Computed values

D022 VAl<sub>3</sub>, +2.4% equibiaxial strain in (001)
functional: DFT-LDA
near-Fermi-level density of states (DOS, window half-width ≈ 0.2 eV): 0.265 states/eV per atom
mean magnitude of the group velocity on the Fermi surface: 1.917 10⁵ m/s
strain energy E<sub>s</sub>: 15.74 meV/atom
mean in-plane normal stress in the tension-positive convention: 7.125 GPa

BN (P-6m2)
functional: DFT-LDA
atomic volume: 8.6 Å³ per atom
experiment: BN (F-43m): volume 5.91 Å³/atom (diffraction)